Calculated properties

rock-salt ThN [Fm-3m] by anisotropic Eliashberg theory in PBEsol → superconducting temperature by anisotropic Eliashberg theory 1.3 K; vs measured: superconducting temperature = 3.2 K
orthorhombic ZnCl₂ (zinc dichloride) [Pna2₁] by r2SCAN+rVV10 → density 3.12 g/cm³, energy above competing phases -736 meV/atom, cohesive energy 2.86 eV/atom; vs measured: density = 2.98 g/cm³ (δ, calculated from lattice parameters); ZnCl2 (phase not stated): cohesive energy = 2.73 eV per atom (heats of formation)
ThMn12-type titanium dodecaberyllide by r2SCAN → spin polarisation of the current, negative for the minority spin 0.0 %, lowest plasma frequency of any direction 4.34 eV, highest plasma frequency of any direction 6.49 eV, resistivity times mean free path 12.4 10⁻¹⁶ Ω m², product of resistivity and mean free path along the best axis 8.0 10⁻¹⁶ Ω m², resistivity times mean free path, along the worst axis 17.0 10⁻¹⁶ Ω m²
tetragonal Cd₃Te₂I₂ [P4̄m2] by HSE06 → calculated least direct gap 2.16 eV